Q: What does LDA give for CaLaSe₂ in P4/mmm?
A: The atomic volume is 25.8 A^3/atom.

Q: What does OFR2 give for KNbO₆Sc₂ in R3?
A: The atomic volume is 12.7 A^3/atom.

Q: What does PBEsol give for As₂O₃ in Fdd2?
A: The atomic volume is 18.5 A^3/atom.
Experiment gives As2O3 (P21/c) a volume of 15.41 Å³/atom (diffraction).

Task: estimate the PET-MAD-S 1.6 (machine-learned potential) result for AlRu₃Ta in Cmcm.
Answer: atomic volume 14.4 A^3/atom